At the HSE06+D3(BJ) level, HfVS$_{4}$ in P2/m, no. 10 shows a largest spin moment on one atom of 1.064 μB. According to PET-MAD-S 1.6 (machine-learned potential), Pb$_{3}$Si$_{4}$Ge$_{7}$ in R3m, no. 160 (remark: metallic, and in good metals electrons carry most of the heat; the lattice part leaves out scattering by electrons, so may be too high) has a lowest optical phonon at the zone centre (negative if imaginary) of 21.89 cm⁻¹, a mean lattice thermal conductivity at 300 K of 8.744 W/(m K), a lattice thermal conductivity across the c axis at 300 K of 11.47 W/(m K), a lattice thermal conductivity along the c axis at 300 K of 3.299 W/(m K) and a mean lattice thermal conductivity at 300 K with a single isotope of each element of 9.564 W/(m K). According to r2SCAN meta-GGA, ordered Sc$_{0.25}$In$_{0.25}$Ga$_{0.5}$N in I$\bar{4}$, no. 82 (same cell size and shape as YInGa$_{2}$N$_{4}$) (remark: without LO-TO splitting) has a highest zone-center phonon frequency of 586 cm⁻¹. According to r2SCAN meta-GGA, Y$_{4}$Pd$_{3}$PtBi$_{4}$ in P$\bar{4}$3m, no. 215 has a longitudinal speed of sound in a polycrystal of 3.910 km/s, a transverse speed of sound in a polycrystal of 2.119 km/s and an elastic Debye temperature of 240.8 K. According to HSE06 hybrid DFT, MgCd$_{2}$Zn$_{3}$Se$_{6}$ in P3m1, no. 156 has a calculated band gap of 1.9 eV. At the SevenNet-l3i5 (machine-learned potential) level, Lu$_{4}$O$_{4}$H$_{3}$F in Pm, no. 6 shows a bulk modulus of 127 GPa. According to MN15-L, LaAlTe$_{2}$ in Pm, no. 6 has a mean electron effective mass of 0.36 electron masses. At the HSE12s level, Sn$_{3}$CGe$_{2}$ in I$\bar{4}$m2, no. 119 shows an elastic Debye temperature of 314.0 K. At the DFT (PBEsol) level, Pd$_{4}$Au in Immm, no. 71 (+1.5% (010) biaxial strain, out-of-plane dimension fixed) shows a density of states within about 0.2 eV of the Fermi level of 1.876 states/eV per atom, an energy relative to the unstrained cell of 8.398 meV/atom and a mean in-plane stress, positive in tension of 5.563 GPa. At the MACE-MPA-0 (machine-learned potential) level, MoNi$_{3}$ in Pmmm, no. 47 shows a volume of 12 Å³ per atom. Measurements on MoNi3 (Pmmn) find a volume of 11.90 Å³/atom (diffraction). At the PET-OMat-S (machine-learned potential) level, TiAl$_{2}$ in P6/mmm, no. 191 shows a formation energy of -0.3 eV per atom. At the r2SCAN+D3(BJ) level, Nb$_{2}$SnSSe$_{5}$ in P3m1, no. 156 shows a formation energy of -0.8 eV per atom. At the PET-OMAD-S (machine-learned potential) level, LaGa$_{3}$Al in I4mm, no. 107 (remark: doubtful: it relaxed to a cell whose proportions differ from the given one's by over 8%) shows a formation energy of -0.4 eV per atom. According to HSE06+D3, N in Immm, no. 71 has a density of 1.093 g/cm³, a mean distance to the nearest neighbour of 1.102 Å and a shortest distance from N to another atom of 1.102 Å. Experiment gives N (solid) a density of 1.03 g/cm³ (solidified gas). At the r2SCAN meta-GGA level, SrAl2Te2Se2 in Pnc2 shows a mean electron effective mass of 0.42 electron masses. At the HSE06 hybrid DFT level, Ga$_{2}$Te$_{3}$ in Cc, no. 9 shows a highest zone-centre vibration of the computed cell of 236.2 cm⁻¹. According to HSE12s, ErTeF in P4/nmm, no. 129 has a largest spin moment on one atom of 2.543 μB. According to r2SCAN meta-GGA, NbRh$_{2}$Al in Fm$\bar{3}$m, no. 225 has a formation energy of -0.7 eV per atom. According to vdW-DF3-opt2, ZrCo$_{2}$P$_{2}$ in P$\bar{3}$m1, no. 164 has a volume of 14 Å³ per atom. According to HSE06 hybrid DFT, ordered Mg$_{0.25}$Hg$_{0.25}$Zn$_{0.5}$Te in P$\bar{4}$m2, no. 115 has a calculated band gap of 1.6 eV. According to HSE06 hybrid DFT, Ta2ZnC in R-3m has a volume of 14 Å³ per atom. At the PET-OMat-S (machine-learned potential) level, Au4Li in I4/mmm shows a bulk modulus of 89 GPa. At the MACE-MPA-0 (machine-learned potential) level, Al$_{4}$Ga$_{2}$Sb$_{5}$As in R3, no. 146 shows a shear modulus (Hill average) of 26.22 GPa, a Young's modulus (Hill average) of 67.46 GPa, an elastic constant C11 of 88.74 GPa, an elastic constant C12 of 38.65 GPa, an elastic constant C13 of 29.13 GPa and an elastic constant C33 of 102.8 GPa. According to AM05, Ta$_{2}$NbCN$_{2}$ in Ama2, no. 40 (same cell size and shape as Ta$_{2}$VCN$_{2}$) has a density of states within about 0.4 eV of the Fermi level of 0.240 states/eV per atom. At the TASK level, InGaAlAs$_{3}$ in P3m1, no. 156 (+3% uniaxial deformation along [0001], cell otherwise fixed) shows a calculated smallest direct gap of 0.989 eV. According to BEEF-vdW, Na2Cu2ZrTe4 in C2/m has a volume of 26 Å³ per atom. According to PET-OMat-S+D3(BJ) (machine-learned potential), VSbO$_{5}$ in P4/nmm, no. 129 has a shear modulus (Hill average) of 31.27 GPa, a Young's modulus (Hill average) of 79.03 GPa, an elastic constant C11 of 176.6 GPa, an elastic constant C12 of 79.53 GPa, an elastic constant C13 of 41.70 GPa and an elastic constant C33 of 33.17 GPa. According to r2SCAN meta-GGA, CdPbGeO4 in Pmc21 (+1.6% biaxial strain in the (100) plane) has a density of states within about 0.4 eV of the Fermi level of 0.102 states/eV per atom, an energy relative to the unstrained cell of 2.823 meV/atom and a mean in-plane stress, positive in tension of 2.021 GPa. At the r2SCAN meta-GGA level, ordered Rb$_{0.5}$Cs$_{2.5}$P in P3m1, no. 156 (remark: without LO-TO splitting) shows a highest zone-center phonon frequency of 151 cm⁻¹. At the r2SCAN+SOC level, ordered HfS$_{0.25}$Se$_{1.25}$Te$_{0.5}$ in Pm, no. 6 shows a density of states within about 0.4 eV of the Fermi level of 0.285 states/eV per atom. At the PET-MAD-S 1.6 (machine-learned potential) level, Nb$_{4}$GaC$_{2}$P in P$\bar{6}$m2, no. 187 shows a volume of 14 Å³ per atom. At the rVV10 level, ZrSn$_{3}$Se$_{8}$ in R$\bar{3}$m, no. 166 shows a bulk modulus of 35 GPa.